According to PBEsol+SOC, NpSi3 (P4/mmm) has a magnetization M of 0.00 μB per atom.
At the DFT (r2SCAN) level, AgPdSb4 (P4/mmm) shows an a of 4.742 Å, a cell length c of 6.764 Å, a ρ of 7.657 g/cc and an average distance from each atom to its closest neighbor of 2.876 Å.
At the TM level, AlV8 (Immm) shows a computed energy gap of 0.00 eV.
According to DFT (LDA), C2Hf2Ta (R-3m) (remark: doubtful: it includes the strain energy of another functional's geometry) has an E_f of -0.79 eV/atom.
At the rVV10 level, C4H4N8O2 (P2_1/c) shows a hole effective mass (harmonic mean over directions) of 2.985 m_e.
According to MACE-MPA-0 (machine-learned potential), C2PbSeZr4 (P-6m2) has a compression modulus of 128 GPa.
As measured, Ga2S3 (monoclinic, Cc) at ambient pressure has a band gap of 3.05 eV (single crystal, 300 K, thermoreflectance). At the HSE06+D3(BJ) level, Ga2S3 (R-3m) (external pressure of 6 GPa) shows a computed minimum direct band gap of 1.303 eV.
According to TPSS, ZrSiC2 (P3m1) has a computed minimum direct band gap of 0.356 eV.